First-principles data

DFT-PBEsol predicts that In6PN5 (P31m) has a lattice constant a of 6.293 angstrom, a cell parameter along the c axis of 5.888 angstrom, a crystallographic density Dx of 6.496 g/cm3, a nearest-neighbor distance averaged over all atoms of 2.186 angstrom and a minimum distance between any two atoms of 2.136 angstrom.
SevenNet-l3i5 (machine-learned potential) gives CdO (Fm-3m) a volume of 14 Å3/atom. Experimentally, it has a volume of 12.94 Å³/atom (diffraction).
HSE06@PBE predicts that a sheet of P has a calculated maximum gap around the Fermi energy of 2.654 eV and a calculated energy gap between occupied and unoccupied states of 2.654 eV.
DFT-PBEsol gives LaCu2 (P6/mmm) a D(E) averaged from about 0.4 eV below to about 0.4 eV above EF of 0.649 states/eV per atom.
DFT-PBEsol gives a (101) film of CuO (about 8 Å thick) (remark: doubtful: the cells may be in different spin or electronic states, so their differences needn't come from the stated change) a vacuum work function of 5.4 eV.
SevenNet-l3i5 (machine-learned potential) gives ordered Cd0.5Zn0.5Se0.5Te0.5 (P3m1) an enthalpy of formation of -0.5 eV per atom.
rVV10 predicts that Rh2Sr (Fd-3m) has a D(E) averaged from about 0.4 eV below to about 0.4 eV above EF of 1.218 states/eV per atom.
DFT-PBE predicts that the (11-20) surface of SnSiC2 (P3m1) (8.4 Å film) has a surface energy per unit area of 1.6 J/m2.
DFT-PBEsol gives lanthanum monoxide (Fm-3m) a lattice constant a of 5.092 angstrom, a crystallographic density Dx of 7.793 g/cm3, a nearest-neighbor distance averaged over all atoms of 2.546 angstrom and a minimum distance between any two atoms of 2.546 angstrom. In the lab, LaO (Fm-3m) shows a = 5.145 Å (polycrystal, 295 K, synchrotron powder XRD).
DFT-PBEsol predicts that ordered Na0.5Li1.5CO3 (C2/m) has an ω_max(Γ) of the simulation cell of 1474 cm⁻¹.
PET-OMat-S (machine-learned potential) gives a neutral As monovacancy (V_{As}) (site 1 of 5) in Al2Ga4As5Sb (P3m1) (vs. pure elements, 36 atoms/cell) a defect formation energy of 3.0 eV.
HSE06@PBE gives ordered Rb0.5Li0.5F(0 0 1) (C2/c) (thickness t = 11.6 Å) an ionization potential of 7.8 eV.
DFT-PBEsol predicts that L10 PtPd(1 0 1) (thickness t = 11.2 Å) has a vacuum work function of 5.6 eV.
DFT-r2SCAN predicts that TiHfC(0 1 0) (Cmmm) (thickness t = 7.6 Å) has a surface energy per unit area of 2.7 J/m2.
WC predicts that titanium monosilicide(0 1 0) (Cmmm) (thickness t = 16.4 Å) has a D(E) averaged from about 0.2 eV below to about 0.2 eV above EF of 0.639 states/eV per atom.
GFN1-xTB (tight binding) gives Ga4PAs2Sb (Pmm2) a compression modulus of 59 GPa.